We ran HSE06 on B4PAs2Sb (R3m) (remark: doubtful: it includes the strain energy of another functional's geometry) and found that its ΔEf is -0.02 eV/atom. When a neutral Cd vacancy defect (Vac_Cd) (site 4 of 4) in magnesium cadmium telluride MgCd2Te3 (P3m1) (pure-element reservoirs, 36-atom supercell) is calculated with PBEsol, the ΔEf is 2.64 eV. When a neutral As vacancy defect (Vac_As) (site 4 of 4) in ordered Ga0.5Al0.5P0.25As0.75 (Cm) (32-atom host supercell) is calculated with MS0 (remark: doubtful), the cell spin magnetic moment is 0.333 μB and the maximum local spin moment is 0.030 μB. We ran PBEsol on a (001) film of Cr-Pd compound CrPd4 (~8 Å thick, outermost Cr replaced by Mo) and found that its magnetization M is 0.34 Bohr magnetons per atom. We ran vdW-DF2 on the (110) facet of Fe-Co-Ni compound Fe2CoNi (Pmmm) (6.1 Å thick film) and found that its density of states N(E) averaged over approximately EF ± 0.2 eV is 1.071 states/eV per atom, its spin polarization P close to the Fermi level is -69.34 % and its maximum local spin moment is 2.778 μB. When the (111) facet of calcium rhodium boride Ca2Rh6B (Fm-3m) (9.3 Å thick film) is calculated with BEEF-vdW, the density of states N(E) averaged over approximately EF ± 0.2 eV is 0.750 states/eV per atom. When indium trichloride (C2/m) is calculated with BEEF-vdW, the GH is 6.87 GPa, the Young's modulus E in the Hill approximation is 17.93 GPa and the ν_VRH is 0.304. When Mn replacing Si (Mn_Si) in orthorhombic silicon(IV) selenide (Ibam) (1 in every 12 substituted) is calculated with r2SCAN+rVV10 (remark: doubtful: it includes the strain energy of another functional's geometry), the substitution energy E_sub is 0.63 eV. When O substituting for F (7-fold site) in SrAg6F8 (R-3) (1 in 24) is calculated with HSE06 (remark: doubtful: it includes the strain energy of another functional's geometry), the substitution energy E_sub is 3.20 eV. When a neutral O vacancy defect (Vac_O) (site 8 of 10) in ordered Ta1.5Nb0.5O5 (P1) (28-atom host supercell) is calculated with HSE06, the calculated largest spacing between adjacent energy levels near the Fermi level is 2.707 eV and the calculated gap between the highest occupied and lowest unoccupied levels is 1.241 eV. When BaFeTeO6 (P312) is calculated with r2SCAN, the ΔEf is -1.78 eV/atom. In the lab, W0.5Mo0.5S2 (alloy, P63/mmc) shows a smallest direct gap of 1.92 eV (80 K, reflectance). When ordered W0.5Mo0.5S2 (Pc) is calculated with HSE06+D3, the calculated minimum direct band gap is 2.167 eV and the hole effective mass (harmonic mean over directions) is 0.689 m0.